Computed values

Compound & Space group & Case & Method & Remark & Result & measured \\
\hline
NaFeHfO4 & Pmc21 & - & r²SCAN & - & magnetic moment 0.00 μ_B/atom & - \\
ordered GaTe$_{0.5}$Se$_{0.5}$ & P3m1 & P3m1-type order, 17% pairs of dissimilar atoms & PBEsol+D3(BJ) & - & calculated band gap 0.15 eV & GaTe0.5Se0.5 (alloy, monoclinic, C2/m): band gap 1.8 eV (nanostructure, photoluminescence) \\
AuGaTe$_2$ & P3m1 & -1% equibiaxial strain in (0001) & LDA & - & average DOS within approximately ±0.2 eV of the Fermi level 0.382 states/eV per atom; energy relative to the unstrained structure 1.715 meV/atom; half-trace of the in-plane stress tensor (compression negative) -0.869 GPa & - \\
Si$_2$CGe & P3m1 & -0.8% equibiaxial strain in (11$\bar{2}$0) & PET-OMat-S (machine-learned potential) & - & cell volume per atom 15.1 A^3/atom & - \\
ordered Mg$_{0.5}$Zn$_{0.5}$O & P$\bar{4}$m2 & +2.4% biaxial strain parallel to (100), zero out-of-plane strain & PET-MAD-S 1.6+D3(BJ) (machine-learned potential) & - & energy relative to the unstrained structure 12.65 meV/atom; half-trace of the in-plane stress tensor (compression negative) 6.909 GPa & - \\
ordered Al$_{0.625}$In$_{0.375}$P$_{0.25}$As$_{0.25}$Sb$_{0.5}$ & Cm & +0.8% equibiaxial strain in (010) & PBEsol & - & unit-cell edge length a 14.10 Å; b-axis lattice constant 8.370 Å; c 10.21 Å; D$_{calc}$ 4.481 g/cm³; mean nearest-neighbour distance 2.526 Å; shortest In–neighbor distance in the first coordination shell 2.560 Å & - \\
LaMn$_4$Co$_3$O$_{12}$ & Im$\bar{3}$ & - & PBE+U & - & unit-cell edge length a 7.497 Å & - \\
PdNi$_2$GeSi$_2$ & P4mm & 4 GPa & PBEsol & - & unit-cell edge length a 3.197 Å; c 14.61 Å; D$_{calc}$ 7.842 g/cm³; mean nearest-neighbour distance 2.325 Å & - \\
ordered Na$_{1.5}$Li$_{0.5}$ZnS$_2$ & Imm2 & [100] axis strained by +2.4%, remaining dimensions unchanged & MACE-MPA-0 (machine-learned potential) & - & energy relative to the unstrained structure 2.736 meV/atom; longitudinal stress in uniaxial tension (+) or compression (−) 1.679 GPa & - \\
Cu$_2$CdSnO$_4$ & C2/m & -1% equibiaxial strain in (001) & PBEsol & - & energy relative to the unstrained structure 2.068 meV/atom; half-trace of the in-plane stress tensor (compression negative) -2.240 GPa & - \\
InAl5Sb6 & P31m & -2.4% biaxial strain in the (10-10) plane & MACE-MPA-0+D3(BJ) (machine-learned potential) & - & cell volume per atom 29.1 A^3/atom & - \\
TaWNb & Amm2 & - & r²SCAN & - & heat of formation -0.04 eV/atom & - \\
HfPtS$_4$ & - & nanosheet, under an in-plane biaxial strain of +1.5% & PET-MAD-S 1.6 (machine-learned potential) & - & energy relative to the unstrained structure 3.887 meV/atom; average in-plane stress (tensile positive) 1.121 N/m & - \\
HfZrO4 & P-4m2 & -1% biaxial strain in the (001) plane & RPBE & - & cell volume per atom 11.6 A^3/atom & - \\
Ge2BiSb3Te8 & Cm & at 3 GPa & PBE & - & calculated band gap 0.00 eV & - \\
CsKMgSe$_2$ & P$\bar{4}$m2 & - & PET-OMAD-S (machine-learned potential) & without LO-TO splitting & highest Γ-point phonon frequency 255 cm-1 & - \\
Sr$_2$SnTiO$_6$ & P4/mmm & - & PBEsol & - & heat of formation -2.79 eV/atom & - \\
ordered W$_{0.25}$Mo$_{0.75}$N & P$\bar{6}$m2 & - & PBE & - & unit-cell edge length a 2.864 Å; c 11.46 Å; D$_{calc}$ 10.77 g/cm³; mean nearest-neighbour distance 2.161 Å & - \\
Hf$_2$ZrSiO$_8$ & Cm & 10 GPa & PBE & - & maximum first-shell Si–neighbour separation r$_{max}$ 1.885 Å; change in cell volume -11.40 % & - \\
Sr$_2$TiRuO$_6$ & I4/m & - & MACE-MPA-0 (machine-learned potential) & without LO-TO splitting & highest Γ-point phonon frequency 697 cm-1 & - \\
Mn$_3$Ni$_3$SbP$_2$ & P$\bar{6}$ & - & PBE & - & average DOS within approximately ±0.2 eV of the Fermi level 0.722 states/eV per atom; spin polarization ratio near the Fermi energy -37.54 %; max. atomic spin moment m$_s$ 2.450 μ_B & - \\
ThGeTe & I4/mmm & - & r²SCAN & - & cell volume per atom 27.4 A^3/atom & - \\
hcp Zn & P63/mmc & at 5 GPa & PBEsol & - & average DOS within approximately ±0.2 eV of the Fermi level 0.189 states/eV per atom & - \\
SrCaRu2O6 & P4/mmm & at 12 GPa & PBEsol & - & change in cell volume -5.348 % & - \\
HfSiC$_2$ & P6$_3$mc & 2.5 GPa & PBEsol & - & change in cell volume -1.386 % & - \\
CsCrSe$_2$O$_6$ & P6$_3$mc & - & PBE+U & - & cell volume per atom 18.5 A^3/atom & - \\
In2GaAl2N5 & R3m & - & PBE+D3(BJ) & - & conduction-band effective mass 0.14 mₑ & - \\
HfZrS3Se & P3m1 & +1.2% biaxial strain in the (0001) plane & MACE-MPA-0+D3(BJ) (machine-learned potential) & - & energy relative to the unstrained structure 3.153 meV/atom; half-trace of the in-plane stress tensor (compression negative) 1.823 GPa & - \\
D022 titanium trialuminide & I4/mmm & 6 GPa & EAM (force field) & doubtful: it relaxed to a cell whose proportions differ from the given one's by over 8% & cell volume per atom 15.9 A^3/atom & - \\
InAl2AsSb2 & P3m1 & on the lattice of GaAl2AsSb2 & PBE & doubtful & elastic stiffness coefficient c$_{44}$ 22.79 GPa; Poisson's ratio (Hill) 0.340; longitudinal sound speed in the polycrystalline material 4.423 km/s; transverse acoustic velocity v$_T$ in polycrystalline form 2.179 km/s; elastic Debye temperature θ$_D$ 240.3 K & - \\
rubidium tetrafluoroferrate(III) & P4/mmm & - & r²SCAN & - & magnetic moment 0.00 μ_B/atom & - \\
LiInIr$_4$O$_8$ & F$\bar{4}$3m & +2% equibiaxial strain in (001) & PBEsol & - & average DOS within approximately ±0.4 eV of the Fermi level 0.365 states/eV per atom & - \\